Task: estimate the rev-vdW-DF2 result for the reaction Mo(EtCp)* + O* → Mo(cyclo[C(CH2CH2)CHCHCHCH])* + OH* on Mo(110) (remark: this method puts whole depositions too far uphill).
Answer: surface reaction energy ΔE, each adsorbate in its own cell 0.67 eV

Q: What does B2GP-PLYP-D3(BJ)//ωB97X-D3(BJ) give for the gas-phase dissociative electron attachment e⁻ + MoO2Cl(NEt2) → MoO2(NEt2) + Cl⁻ (remark: not checked against measurements)?
A: The 0 K thermochemical threshold energy is 1.02 eV.

Task: estimate the GGA-PBEsol result for the Mo/TaN/Mo via interface, bcc (110) on both sides, with ≈20 Å of melt-quenched TaN (best of 3 small samples by total energy, bottom/middle/top order, close-packed rows ∥ close-packed rows) (remark: the same calculation in r2SCAN missed its lab check; a learned potential made the glass).
Answer: W$_{sep}$,rigid at the weakest cut 4.40 J/m^2, work of separation after relaxation at the weakest rigid cleavage plane 3.33 J/m^2, rigid work of separation between the lower Mo and the TaN 5.51 J/m^2 and rigid-cut work of separation, TaN/upper Mo 6.20 J/m^2

Task: estimate the PBE0-D3(BJ)/SMD//B3LYP-D4 with no outer waters result for the aqueous conversion of [VF3(OH)(H2O)2] (distorted octahedral, doublet) to [VF3(OH)(H2O)] (trigonal bipyramidal, doublet) (equation balanced using liquid H2O) (remark: not checked against measurements).
Answer: standard free energy change ΔG° at 25 °C 8.3 kJ/mol

Task: estimate the r²SCAN+rVV10 result for a free-standing (111) film of 5 cation layers cut from polar orthorhombic (Pca21) HfO2 (polar axis c, bare) (remark: not checked against measurements).
Answer: eff. coordination no., cation layer 1 from the positive-polarization side 5.6, eff. coordination no., cation layer 2 from the positive-polarization side 6.7, eff. coordination no., cation layer 3 from the positive-polarization side 6.6, eff. coordination no., cation layer 4 from the positive-polarization side 6.7 and eff. coordination no., cation layer 5 from the positive-polarization side 5.7

Q: What does ωB97M-V//ωB97X-D3(BJ) give for the gas-phase dissociative electron attachment e⁻ + Si(OH)(OMe)3 → Si(OH)(OMe)2⁻ + OCH3 (remark: not checked against measurements)?
A: The 0 K thermochemical threshold energy is 3.81 eV.

Q: What does scalar-relativistic r²SCAN give for a free pair of neutral lithium and niobium atoms (lowest-lying state found, unrestricted orbitals)?
A: The net number of unpaired electrons at 1.4 Å is 2, the net number of unpaired electrons at 1.5 Å is 6, the net number of unpaired electrons at 1.6 Å is 6, the net number of unpaired electrons at 1.8 Å is 6, the net number of unpaired electrons at 2 Å is 6 and the net number of unpaired electrons at 2.2 Å is 6.

Task: estimate the HSE result for Fe$_{Ga}$ in indium gallium zinc oxide (P2/m, monoclinic) (Ga and Zn ordered in rows, charge 0, spin 5/2, about Cs symmetry, nucleus: O with 1 Ga at 1.87 Å, 2 Zn at 1.98 Å and 1 Fe at 2.17 Å, 2.17 Å from the atom with the most spin) (remark: the sign means little, as η is near 1).
Answer: ¹⁷O quadrupolar coupling constant C$_{Q}$ -2.59 MHz and quadrupolar asymmetry parameter η$_{Q}$ 0.91

Task: estimate the ωB97M-V//ωB97X-D3(BJ) result for the gas-phase ion-pair formation e⁻ + Ti(NH2)3(NMe2) → Ti(NH2)3⁺ + NMe2⁻ + e⁻ (remark: not checked against measurements).
Answer: 0 K thermochemical threshold energy 9.07 eV

Q: What does r²SCAN give for an O atom (bonded to 3 In and 1 Ga; 3.97 Å from the defect) at interstitial H (charge +1; as a hydroxyl; nearest metals In at 2.5 Å, In at 2.7 Å, In at 2.7 Å, In at 2.9 Å and In at 3.0 Å) in amorphous In-Ga oxide (In:Ga = 3:1) (remark: not checked against measurements; a learned potential made the glass; includes a lasting rearrangement of the glass; without the cell's charged background, about 0.2 eV higher per unit of positive charge; with the core hole its sign may differ)?
A: The initial-state O 1s binding energy relative to the average for oxygen in the defect-free film is 0.17 eV and the defect-induced initial-state shift in the O 1s binding energy of the same atom is -0.04 eV.

Q: What does rev-vdW-DF2 give for cyclo[CH(SiH$_{3}$)CHCHCHCH]* decomposition to adsorbed cyclopentadienyl and SiH$_{3}$* over Si-terminated tetragonal MoSi$_{2}$(112) (remark: this method missed its lab check; a much lower path may exist)?
A: The barrier height from the adsorbed reactant to the transition state is 1.47 eV and the E$_{a}$,app (from the gas-phase reactant) is -0.23 eV.

Q: What does B2GP-PLYP-D3(BJ)//ωB97X-D3(BJ) give for the gas-phase DEA reaction MgF(OH) + e⁻ → Mg(OH) + F⁻ (remark: not checked against measurements)?
A: The 0 K thermochemical threshold energy is 2.63 eV.

Q: What does rev-vdW-DF2 give for CH$_{3}$CH$_{2}$CH$_{3}$ adsorption on Si-terminated MnP-type RhSi(011), axes ordered b < a < c (remark: this method missed its lab check on binding energies)?
A: The adsorption Gibbs free energy ΔG$_{ads}$(T, p) at T = 200 °C and p = 10 Pa, harmonic approximation is 0.70 eV, the adsorption Gibbs free energy ΔG$_{ads}$(T, p) at T = 300 °C and p = 10 Pa, harmonic approximation is 0.91 eV and the adsorption Gibbs free energy ΔG$_{ads}$(T, p) at T = 400 °C and p = 10 Pa, harmonic approximation is 1.12 eV.

Q: What does LAK on r²SCAN geometries give for an In atom (neighbours O at 2.10, 2.13, 2.18, 2.18 and 2.21 Å; nearest metal Ga at 3.00 Å; 2.24 Å from the defect) at an O vacancy (charge +1; the missing O was bonded to 4 In; nearest metals In at 2.1 Å, In at 2.2 Å, In at 2.6 Å, In at 2.6 Å and In at 3.7 Å) in amorphous In-Ga-Zn oxide (In:Ga:Zn = 3:1:1) (remark: not checked against measurements; a learned potential made the glass; it may ionize in a larger cell; the isotropic part lacks core polarization; this form is never the stable one in HSE06)?
A: The isotropic hyperfine parameter a for In-115 is 789 MHz, the principal ¹¹⁵In hyperfine coupling constant of least magnitude is 762 MHz, the principal hyperfine parameter A$_{ii}$ of ¹¹⁵In (second largest in magnitude) is 763 MHz and the largest-magnitude principal value of the ¹¹⁵In hyperfine tensor is 844 MHz.

Q: What does r²SCAN give for a Ga atom (bonded to 4 O; 2.59 Å from the defect) at interstitial H (charge -1; as H on metal; nearest metals In at 2.0 Å, Ga at 2.1 Å, In at 2.2 Å, Ga at 2.6 Å and Ga at 3.0 Å) in amorphous In-Ga-Zn oxide (In:Ga:Zn = 2:2:1) (remark: such values missed their lab check; a learned potential made the glass; usually not the lowest form at this charge)?
A: The ⁷¹Ga QCC (C_Q) is -18.5 MHz and the η$_{Q}$ is 0.65.

Q: What does harmonic transition-state theory on optB88-vdW//rev-vdW-DF2 give for the reaction Ti(CH3)Cl3* → Ti(CH2)Cl3* + H* on Si-terminated C54-TiSi2(111) (remark: the same calculation in rev-vdW-DF2 missed its lab check on barriers)?
A: The log10(k$_{f}$/s⁻¹) at 200 °C is 2.7, the log10(k$_{f}$/s⁻¹) at 300 °C is 4.4, the log10(k$_{f}$/s⁻¹) at 400 °C is 5.7, the log10 of the reverse reaction rate per site in s⁻¹ at unit coverages and 300 °C is 4.9 and the log10 of the probability of reaction per surface impingement from the gas at 300 °C is -4.1.

Task: estimate the r²SCAN+rVV10 result for the reaction N-H* + Ru(EtCp)2 → N-Ru(EtCp)* + EtCpH (Ru(EtCp)2 = bis(ethylcyclopentadienyl)ruthenium) at a full inhibitor layer of acetic acid (bound by AcOH + NH2* → C2H3O2* + NH3; 4.3 per nm²), less one molecule per cell, on amorphous Si3N4 with 4.3 NH2 and 4.3 NH per nm² (1.16 nm² cell) (remark: not checked against measurements; its edge-sharing tetrahedra may be unusually reactive; one patch of a glass that a learned potential made; the separated products may be too high; the slab has a lower form).
Answer: ΔE$_{r}$ for non-interacting reactants going to non-interacting products 2.63 eV

Task: estimate the transition-state theory on ωB97M-V//PBE0-D3(BJ) result for the gas-phase reaction CrO2Cl2 + HF → CrO2FCl + HCl (remark: not checked against measurements; the barrier from the reactants' complex may be much higher).
Answer: lg(k′/s⁻¹) at 200 °C and 100 Pa coreactant partial pressure, pseudo-first-order -5.3, lg(k′/s⁻¹) at 300 °C and 100 Pa coreactant partial pressure, pseudo-first-order -3.9 and lg(k′/s⁻¹) at 400 °C and 100 Pa coreactant partial pressure, pseudo-first-order -2.9

Q: What does r²SCAN+rVV10 give for NF$_{3}$ on pristine TiN(111) with an outermost Ti layer (not dissociated, surface concentration 1.08E14 cm-2) (remark: this method missed its lab check; the slab's magnetism is unchecked; the slab's magnetism is probably much exaggerated; at best metastable, as a reacted form is lower in r2SCAN+rVV10)?
A: The adsorption energy E$_{ads}$ (negative = exothermic) is -0.45 eV.

Q: What does PBE0-D3(BJ) give for the gas-phase reaction IrCp(CO)(PF3) → IrCp(PF3) + CO (remark: not checked against measurements)?
A: The bond dissociation energy at 298 K (as an enthalpy) is 307.7 kJ/mol and the entropy change of the reaction at 298 K and 1 bar is 167 J/(mol K).

Task: estimate the scalar-relativistic r²SCAN result for a free pair of neutral germanium and cesium atoms (zero of energy at infinitely separated atoms, lowest electronic state obtained) (remark: not checked against measurements).
Answer: two-body interaction energy at 0.7 Å separation 843.9 eV, two-body interaction energy at 0.8 Å separation 512.6 eV, two-body interaction energy at 0.9 Å separation 317.1 eV, two-body interaction energy at 1 Å separation 203.7 eV, two-body interaction energy at 1.1 Å separation 135.8 eV and two-body interaction energy at 1.2 Å separation 92.65 eV

Q: What does rev-vdW-DF2//r²SCAN+rVV10 give for SiH$_{2}$Cl$_{2}$ on GaN(0001), top Ga atoms three-quarters OH-terminated and one-quarter H$_{2}$O-terminated (not dissociated, surface concentration 0.95E14 cm-2) (remark: not checked against measurements; the slab has an unscreened polarization field; the surface is metastable, as it has a lower form; at best metastable, as a reacted form is lower in r2SCAN+rVV10; a bond of the surface opens)?
A: The adsorption energy E$_{ads}$ (negative = exothermic) is -0.47 eV.

Task: estimate the r²SCAN-D4//ωB97X-D3(BJ) result for the reaction GeF$_{3}$(OH)(g) + e⁻ → GeF$_{3}$(g) + OH⁺(g) + 2e⁻ (remark: not checked against measurements).
Answer: 0 K thermochemical threshold energy 17.21 eV

Q: What does RPBE + Boltzmann transport give for CrB-type niobium monoboride (remark: the same calculation in r2SCAN missed its lab check)?
A: The electrical resistivity due to phonon scattering at 673 K, current along a is 35.2 μΩ·cm, the b-axis phonon-limited resistivity at 673 K is 24.8 μΩ·cm, the phonon-limited electrical resistivity along c at 673 K is 23.1 μΩ·cm and the direction-averaged phonon-limited resistivity at 673 K is 26.8 μΩ·cm.

Q: What does r²SCAN give for In-La co-doped wurtzite AlN with 8.33% In and 8.33% La on the cation sites (cell and ions relaxed to zero stress, single Al$_{40}$In$_{4}$La$_{4}$N$_{48}$ SQS cell) (remark: the same calculation in r2SCAN+rVV10 missed its lab check)?
A: The electromechanical coupling coefficient k_t² is 5.7 %.

Task: estimate the r²SCAN+rVV10//rev-vdW-DF2 in VASP result for B2 RuAl (Pm-3m).
Answer: E$_{f}$ -0.7 eV/atom
Experiment gives it a formation enthalpy of -109 kJ/mol (calorimetry).

Q: What does r²SCAN+rVV10 give for the band of the bend of OH bonded to Si (the higher in wavenumber of 2 such; one mode per cell) at the reacting site after the step O-H* + SiH3(NiPr2) → O-SiH3* + HNiPr2 on α-cristobalite SiO$_{2}$(101) slab bearing 4.9 single silanols (≡Si-OH) per square nanometer of surface (A$_{cell}$ = 1.6 nm²) (remark: such values missed their lab check in r2SCAN+rVV10; the product may have lower forms; less sure, as it couples to atoms that were held)?
A: The wave number (harmonic) is 891 1/cm and the harmonic wavenumber with deuterium substituted for hydrogen is 656 1/cm.

Task: estimate the RPBE result for Hf2Pd2In (P4/mbm) (remark: not checked against measurements; the lattice has imaginary phonons at 295 K in one or more functionals).
Answer: product of bulk resistivity and electron mean free path for current along a, with constant mean free path 33.3 ×10⁻¹⁶ Ω m², resistivity–mean free path product for transport along c, constant-λ approximation 8.53 ×10⁻¹⁶ Ω m² and direction-averaged ρ₀λ product (constant mean free path approximation) 16.9 ×10⁻¹⁶ Ω m²

Q: What does r²SCAN+rVV10 give for TiF4 adsorbed on bare α-Al2O3(0001) (coverage 0.73 per nm², intact) (remark: partly dissociated, with a bond stretched by over 18%)?
A: The surface deformation energy is 2.36 eV, the adsorbate distortion energy is 5.53 eV, the interaction energy (E$_{int}$) of the distorted fragments, adsorbate and surface is -12.44 eV, the ΔE$_{c}$,nl on adsorption (nonlocal dispersion term) is -0.36 eV, the ΔZPVE upon adsorption is 0.07 eV and the highest normal-mode wavenumber of the adsorbate in the harmonic approximation is 762 1/cm.

Task: estimate the r²SCAN on r²SCAN+rVV10 geometries result for the reaction Si-CH3 + HCl → Si-Cl + CH4 of one molecule with one Si-CH3 bond in amorphous SiCN:H dielectric whose H atomic fraction is 39% (represented by Si$_{36}$N$_{22}$C$_{28}$H$_{54}$) (attack at Si in 4-fold C coordination, breaking a typical 1.87 Å bond to C, which has 3 H and 1 Si nearest neighbors and bond angles of 111°, 111° and 112° with that bond) (remark: the same calculation in r2SCAN+rVV10 missed its lab check on reaction energies; the glass is a bond-switching model).
Answer: E(reacted glass) + E(gas-phase by-product) − E(pristine glass) − E(gas-phase reactant) -1.33 eV

Task: estimate the r²SCAN+rVV10 result for bare m-ZrO2(-111) with adsorbed AlCl3 (coverage 0.75 per nm², intact) (remark: at best metastable, as a reacted form is lower in r2SCAN+rVV10).
Answer: Bader charge on the adsorbate (net, positive for electron loss) 0.07 e and vacuum-level change caused by the adsorbate 0.79 eV

Task: estimate the PBE0-D3(BJ) on r²SCAN+rVV10 geometries result for the reaction Si-C + H2 → Si-H + H-C of one molecule with one Si-C bond in Si$_{40}$O$_{40}$N$_{18}$C$_{10}$H$_{14}$ model of amorphous SiOCN with 11 at.% hydrogen (at one 1.98 Å Si–C linkage selected for a low-energy final state, target Si bonded to 3 O and 1 C, leaving C to 2 H and 2 Si, with Si–C–X angles of 101°, 102° and 140°) (remark: barely checked against measurements; the glass is a bond-switching model; other bonds change too; probably about 0.2 eV too low, to judge by coupled cluster on molecules).
Answer: TS energy (relative to the isolated molecule and bare glass) 1.95 eV and E$_{act}$ with respect to the molecule's most favorable state next to the bond 2.12 eV